DFT results

rev-vdW-DF2 run on trigonal GeBi2Sb2S7 [#156] finished: computed band gap = 0.4 eV
DFT (r2SCAN) run on trigonal LuInCr2O8 [#164] finished: lowest optical phonon at the zone centre (negative if imaginary) = -29.87 cm⁻¹
r2SCAN+D3(BJ) run on triclinic C6H8In2O4 [#2] finished: volume = 11 Å³ per atom
DFT (PBEsol) run on TiMoN2 [Pmm2] finished: density of states within about 0.2 eV of the Fermi level = 0.082 states/eV per atom
MACE-MPA-0 (machine-learned potential) run on tetragonal ScCu2O4 [#88] finished: elastic constant C44 = 52.71 GPa, Poisson's ratio (Hill average) = 0.336, longitudinal speed of sound in a polycrystal = 6.758 km/s, transverse speed of sound in a polycrystal = 3.361 km/s, elastic Debye temperature = 518.1 K
WC run on tetragonal MnFe2MgN [#123], biaxially strained by -1% in the (001) plane finished: computed band gap = 0.0 eV
HSEsol run on La3Sn4Ge2 [C2/m] finished: density of states within about 0.2 eV of the Fermi level = 0.371 states/eV per atom
TM run on fluorite-type AuIn2 finished: density of states within about 0.2 eV of the Fermi level = 0.335 states/eV per atom, mean Fermi velocity = 11.96 10⁵ m/s
DFT (PBEsol) run on Ir6GaAl5 [Cmmm] finished: volume = 13 Å³ per atom
rev-vdW-DF2 run on Al2Se5 [C2/m], at 1.5 GPa finished: hole mass (harmonic mean over directions) = 0.750 m_e
EAM (force field) run on tetragonal Al2Co5Ni [#139] finished: shear modulus (Hill average) = 41.49 GPa, Young's modulus (Hill average) = 112.4 GPa, elastic constant C11 = 203.4 GPa, elastic constant C12 = 69.35 GPa, elastic constant C13 = 113.6 GPa, elastic constant C33 = 158.0 GPa
PET-MAD-S 1.6 (machine-learned potential) run on rhombohedral Ta3MoC4 [#166] finished: elastic constant C44 = 209.5 GPa, Poisson's ratio (Hill average) = 0.275, longitudinal speed of sound in a polycrystal = 5.878 km/s, transverse speed of sound in a polycrystal = 3.275 km/s, elastic Debye temperature = 489.5 K
SOGGA run on UAuSb2 [P4/nmm] finished: net moment = 0.0 μB per atom [measured: saturation moment per atom 0.2 μB (1.9 K, spontaneous magnetization)]
HSE06+D3(BJ) run on triclinic C12H8Br2CuN4 [#2] finished: net moment = 0.0 μB per atom
PET-MAD-S 1.6+D3(BJ) (machine-learned potential) run on monoclinic Mg2Cd2Se3Te [#5] (remark: without LO-TO splitting) finished: top optical phonon = 294 cm⁻¹
PBEsol+SOC run on cubic molybdenum diphosphide [#205] finished: density of states within about 0.4 eV of the Fermi level = 0.891 states/eV per atom, largest spin moment on one atom = 1.862 μB, largest orbital moment on one atom, in size = 0.045 μB